Calculated properties

Task: estimate the vdW-DF-cx result for CdCl2 [R-3m] (remark: without LO-TO splitting).
Answer: ω_max(Γ) 222 1/cm

Experimentally, Ta4AlC3 (P63/mmc) has a highest zone-centre phonon of 685 cm⁻¹ (α, highest Raman-active mode, E1g, Raman spectroscopy).
Q: What does PBE give for Ta4AlC3 MAX phase (remark: without LO-TO splitting)?
A: The ω_max(Γ) is 671 1/cm.

When BAs (F-43m) is measured, the highest zone-centre phonon is 698 cm⁻¹ (zinc blende, single crystal, 294 K, Raman spectroscopy).
Q: What does optB88-vdW give for cubic BAs [F-43m] (remark: without LO-TO splitting)?
A: The ω_max(Γ) is 674 1/cm.

When RbBr (Fm-3m) is measured, the highest zone-centre phonon is 88 cm⁻¹ (film, far-infrared transmission).
Task: estimate the HSE06+D3 result for B1 RbBr (remark: without LO-TO splitting).
Answer: ω_max(Γ) 96 1/cm

Task: estimate the LDA result for Nb2AlC MAX phase (remark: without LO-TO splitting).
Answer: ω_max(Γ) 663 1/cm

As measured, SrSe (Fm-3m) has a zone-centre TO phonon of 141 cm⁻¹.
Q: What does LDA give for rock-salt SrSe [Fm-3m] (remark: without LO-TO splitting)?
A: The ω_max(Γ) is 143 1/cm.

Task: estimate the PBE0 result for spinel ZnCr2S4 [Fd-3m] (remark: without LO-TO splitting).
Answer: ω_max(Γ) 390 1/cm

Experimentally, ZnO (P63mc) has a highest zone-centre phonon of 552 cm⁻¹ (the silent B1 mode, at 10 K, by inelastic neutron scattering, on a single crystal).
Task: estimate the PBE+D3 result for wurtzite ZnO [P6_3mc] (remark: without LO-TO splitting).
Answer: ω_max(Γ) 525 1/cm

As measured, MnWO4 (P2/c) has a highest zone-centre phonon of 885 cm⁻¹ (wolframite, 298 K, highest Raman-active mode, Ag; infrared modes not listed, Raman spectroscopy).
Task: estimate the rev-vdW-DF2 result for hübnerite (MnWO4) (remark: without LO-TO splitting).
Answer: ω_max(Γ) 785 1/cm

Experiment gives EuSe (Fm-3m) a zone-centre TO phonon of 127 cm⁻¹ (face centered cubic).
Q: What does r²SCAN give for rock-salt EuSe (remark: without LO-TO splitting)?
A: The ω_max(Γ) is 134 1/cm.

Experimentally, BeO (P63mc) has a highest zone-centre phonon of 1097 cm⁻¹ (bromellite, Raman).
Task: estimate the r2SCAN, harmonic result for alpha-BeO (remark: without LO-TO splitting).
Answer: ω_max(Γ) 897 1/cm

As measured, CdS (F-43m) has a highest zone-centre phonon of 246 cm⁻¹ (film, 4.1 nm, 100 K, in situ resonant Raman).
Task: estimate the r2SCAN-L result for wurtzite CdS (remark: without LO-TO splitting).
Answer: ω_max(Γ) 288 1/cm

Experimentally, YPO4 (I41/amd) has a highest zone-centre phonon of 1058 cm⁻¹ (Raman).
Task: estimate the r2SCAN0 result for tetragonal YPO4 (remark: without LO-TO splitting).
Answer: ω_max(Γ) 1099 1/cm

In experiments on CuInS2 (I-42d), the highest zone-centre phonon is 328 cm⁻¹ (infrared spectroscopy).
Q: What does PBE give for chalcopyrite CuInS2 [I-42d] (remark: without LO-TO splitting)?
A: The ω_max(Γ) is 301 1/cm.

Measurements on BN (F-43m) find a highest zone-centre phonon of 1056 cm⁻¹ (zinc blende (cubic), Raman scattering).
Q: What does vdW-DF-cx give for BN [F-43m] (remark: without LO-TO splitting)?
A: The ω_max(Γ) is 1034 1/cm.

Measurements on NiTiO3 (R-3) find a highest zone-centre phonon of 705 cm⁻¹ (powder, Raman spectroscopy).
Task: estimate the vdW-DF-cx result for ilmenite NiTiO3 [R-3] (remark: without LO-TO splitting).
Answer: ω_max(Γ) 657 1/cm

In the lab, PbSe (Fm-3m) shows a zone-centre TO phonon of 44 cm⁻¹ (300 K).
Task: estimate the rev-vdW-DF2 result for B1 PbSe (remark: without LO-TO splitting).
Answer: ω_max(Γ) 48 1/cm

Experimentally, ZnCo2O4 (spinel, Fd-3m) has a highest zone-centre phonon of 686.31 cm⁻¹ (A1g, highest Raman mode, cation-disordered electrodeposited film, Raman spectroscopy).
Task: estimate the vdW-DF2 result for spinel ZnCo2O4 (remark: without LO-TO splitting).
Answer: ω_max(Γ) 642 1/cm

When SrO (Fm-3m) is measured, the highest zone-centre phonon is 224.2 cm⁻¹ (TO mode).
Q: What does BLYP give for rock-salt SrO [Fm-3m] (remark: without LO-TO splitting)?
A: The ω_max(Γ) is 184 1/cm.

Measurements on ZrS2 (P-3m1) find a highest zone-centre phonon of 335 cm⁻¹ (Raman at room temperature).
Q: What does PBE give for 1T-ZrS2 [P-3m1] (remark: without LO-TO splitting)?
A: The ω_max(Γ) is 319 1/cm.

Task: estimate the rVV10 result for 1T-TiSe2 (remark: without LO-TO splitting).
Answer: ω_max(Γ) 279 1/cm

When YbTe (Fm-3m) is measured, the zone-centre TO phonon is 98 cm⁻¹ (IR).
Task: estimate the BLYP result for rock-salt YbTe (remark: without LO-TO splitting).
Answer: ω_max(Γ) 92 1/cm

As measured, SrFe2As2 (I4/mmm) has a highest zone-centre phonon of 264 cm⁻¹ (tetragonal ThCr2Si2 type, 300 K, polarized Raman scattering).
Q: What does PET-OMat, harmonic, on a structure that the potential relaxed and DFT didn't give for SrFe2As2 [I4/mmm] (remark: without LO-TO splitting)?
A: The ω_max(Γ) is 298 1/cm.

Task: estimate the r2SCAN+rVV10 result for LiNiPO4 [Pnma] (remark: without LO-TO splitting).
Answer: ω_max(Γ) 1135 1/cm

Task: estimate the PBE result for tetragonal BiOI [P4/nmm] (remark: without LO-TO splitting).
Answer: ω_max(Γ) 436 1/cm

In the lab, AlAs (F-43m) shows a highest zone-centre phonon of 363 cm⁻¹ (zinc blende, Raman).
Task: estimate the PBEsol result for cubic AlAs (remark: without LO-TO splitting).
Answer: ω_max(Γ) 353 1/cm

In experiments on CeO2 (Fm-3m), the highest zone-centre phonon is 465 cm⁻¹ (fluorite).
Q: What does HSE06 give for ceria (CeO2) [Fm-3m] (remark: without LO-TO splitting)?
A: The ω_max(Γ) is 451 1/cm.

In experiments on CaWO4 (I41/a), the highest zone-centre phonon is 912 cm⁻¹ (scheelite, quoted from earlier observation).
Q: What does PBE give for CaWO4 [I4_1/a] (remark: without LO-TO splitting)?
A: The ω_max(Γ) is 892 1/cm.

Measurements on Ta3N5 (orthorhombic Ta3N5, Cmcm) find a highest zone-centre phonon of 910 cm⁻¹ (film, 300 K, Raman spectroscopy).
Q: What does MS2 give for anosovite-type Ta3N5 (remark: without LO-TO splitting)?
A: The ω_max(Γ) is 898 1/cm.

As measured, MgF2 (P42/mnm) has a highest zone-centre phonon of 511.2 cm⁻¹ (rutile, single crystal, 300 K, Raman spectroscopy).
Q: What does r2SCAN, harmonic give for rutile MgF2 (remark: without LO-TO splitting)?
A: The ω_max(Γ) is 517 1/cm.

When NiWO4 (P2/c) is measured, the highest zone-centre phonon is 892 cm⁻¹ (monoclinic wolframite, single crystal, 300 K, polarized Raman scattering).
Q: What does PET-OMat, harmonic, on a structure that the potential relaxed and DFT didn't give for NiWO4 [P2/c] (remark: without LO-TO splitting)?
A: The ω_max(Γ) is 846 1/cm.

Measurements on SbSeI (Pnma) find a highest zone-centre phonon of 207 cm⁻¹ (film, Raman).
Q: What does vdW-DF3-opt2 give for SbSeI [Pnma] (remark: without LO-TO splitting)?
A: The ω_max(Γ) is 202 1/cm.